Benchmark for NaCl-type HoPo

Volume
- calculated, r2SCAN+rVV10: 30.4 Å³/atom
- expt.: 29.79 Å³/atom (diffraction)